DFT results

tetragonal Cd3SnS3Se (P4/mmm) by HSE06 (remark: doubtful: it includes the strain energy of another functional's geometry) -> energy of formation -0.51 eV per atom
cubic HfAlIr2 (Fm-3m) by PBEsol (remark: doubtful: the cell is unstable against strain in DFT) -> elastic constant C11 100.6 GPa, elastic constant C12 298.7 GPa, elastic constant C44 88.46 GPa
monoclinic Hg5ZnS4TeSe (Pm) by r2SCAN -> volume 26.9 Å³ per atom
double perovskite Sr2CoReO6 by r2SCAN (remark: doubtful) -> largest spin moment on one atom 2.651 μB
LaFeO3 (R-3c) by LDA -> density of states within about 0.2 eV of the Fermi level 0.633 states/eV per atom, spin polarisation near the Fermi level -68.11 %, largest spin moment on one atom 2.390 μB [expt.: LaFeO3 (Pnma): ordered moment = 4.65 μB (for Fe, 43 K, neutron powder diffraction)]
SrAuO2 (C2/m), -1% uniaxial strain along [010] by PBEsol (remark: doubtful) -> hole mass (harmonic mean over directions) 1.349 m_e
orthorhombic aluminum titanate (Pnnm), pressurized to 5 GPa by PBEsol -> volume 11.4 Å³ per atom
H-type La2Si2O7 (P-1), -0.75% uniaxial strain along [010] by r2SCAN -> volume 13.2 Å³ per atom [expt.: unstrained La2Si2O7 (P-1): volume = 13.17 Å³/atom (diffraction)]
Cr2Mn (C2/m), +3% biaxial strain in the (010) plane, other dimensions held by PET-OMat-S (machine-learned potential) -> energy relative to the unstrained cell 22.50 meV/atom, mean in-plane stress, positive in tension 10.90 GPa
K4ThS4 (C2/m) by PBEsol -> static permittivity 8.3
tetragonal Cu5AgNi2 (I4/mmm) by WC -> density of states within about 0.2 eV of the Fermi level 0.593 states/eV per atom
monoclinic TlTeS (P21/c) by PET-OMAD-S (machine-learned potential) -> lowest optical phonon at the zone centre (negative if imaginary) 16.71 cm⁻¹